DFT results

LaLuP2 (space group Imma) by MACE-MPA-0 (machine-learned potential) => volume 24.3 Å³ per atom
W₂CoCuAl₄ (space group R3̄m, No. 166) by SevenNet-0 (machine-learned potential) => volume 14.2 Å³ per atom
La₄Au₃Li (space group Pmm2, No. 25) by r²SCAN => volume 28.1 Å³ per atom
V₂PdAuS₄ (space group P312, No. 149), +0.5% uniaxial deformation along [0001] by PBEsol => volume 15.8 Å³ per atom
CoNi₅Cu₄ (space group P4/mmm, No. 123) by CHGNet 0.3.0 (machine-learned potential) => volume 11.2 Å³ per atom
RbCaLuF6 (space group P-6) by r²SCAN => volume 13.6 Å³ per atom
Ni2Cu (space group Immm) by MACE-MPA-0 (machine-learned potential) => volume 11.2 Å³ per atom
C11H13ClN2O (space group P-1), +0.5% uniaxial strain along [100] by r²SCAN+D4 => volume 9.5 Å³ per atom; vs experiment: unstrained C11H13ClN2O (P-1): volume = 9.93 Å³/atom (296 K, diffraction)
CCl₂Se₄ (space group Pna2₁, No. 33) by LDA => volume 23.1 Å³ per atom
NiZnSi₆N₆ (space group Fm3̄m, No. 225) by HSE06 => volume 28.9 Å³ per atom
monoclinic Ba₂BiTaO₆, (010) plane strained biaxially by +3% by PBEsol => volume 16.1 Å³ per atom
Co₂Cu₃In₅ (space group P3m1, No. 156), under 16 GPa by SevenNet-l3i5 (machine-learned potential) => volume 15.6 Å³ per atom
CrPt4Zn (space group P4/mmm) by PET-OMat-S (machine-learned potential) (remark: not the ground state) => volume 14.6 Å³ per atom
Fe₃Mo (space group Pm3̄n, No. 223) by r²SCAN (remark: doubtful) => volume 12.7 Å³ per atom
Sc₃Au₂Cu (space group P3̄m1, No. 164) by BLYP => volume 19.6 Å³ per atom
CaRh₂Sn₇ (space group I4/mmm, No. 139) by HSE06 => volume 23.1 Å³ per atom
ordered Si₀.₅Ge₀.₅ (space group Pnnm, No. 58) by GFN1-xTB (tight binding) => volume 23.2 Å³ per atom
RhGa₂O₆ (space group Pnnm, No. 58) by PBEsol => volume 10.6 Å³ per atom
SrMnBi2 (space group I-4m2), at 1.5 GPa by PBEsol => volume 27.3 Å³ per atom; vs experiment: SrMnBi2 (I4/mmm) at ambient pressure: volume = 30.32 Å³/atom (diffraction)
TaNi2Al5 (space group I4/mmm) by HISS => volume 13.6 Å³ per atom
In5AlN3As3 (space group P3m1) by r²SCAN => volume 20.5 Å³ per atom
Hf₇In (space group Cmmm, No. 65), under 3 GPa by GAM => volume 22.0 Å³ per atom
Ag₃POS₃ (space group Cm, No. 8) by r²SCAN => volume 20.2 Å³ per atom
BaTiP₂ (space group Cmcm, No. 63) by AM05 => volume 23.6 Å³ per atom
Rh₅Fe (space group P4/mmm, No. 123) by PET-OMat-S (machine-learned potential) (remark: not the ground state) => volume 13.6 Å³ per atom
terbium gallium garnet (Tb₃Ga₅O₁₂) by SevenNet-0 (machine-learned potential) => volume 12.0 Å³ per atom
zircon-type scandium vanadate (space group I4₁/amd, No. 141), (110) plane strained biaxially by -3% by r²SCAN => volume 11.5 Å³ per atom; vs experiment: unstrained ScVO4 (I41/amd): volume = 11.72 Å³/atom (diffraction)
Ga5P3Se3 (space group Pmm2) by PBEsol => volume 22.0 Å³ per atom
ordered Cd₀.₈Zn₀.₂S₀.₆Te₀.₄ (space group Cm, No. 8) by Stillinger-Weber (force field) => volume 27.2 Å³ per atom
RuCoAg₂Al₆ (space group P3m1, No. 156) by HSE12 => volume 15.7 Å³ per atom
NiVO₄ (space group C2/m, No. 12), +3% uniaxial deformation along [010] by PBEsol (remark: doubtful) => volume 10.8 Å³ per atom
Ta4Nb3W (space group P4/mmm), -1.6% uniaxial strain along [100] by PET-MAD-S 1.6 (machine-learned potential) => volume 17.8 Å³ per atom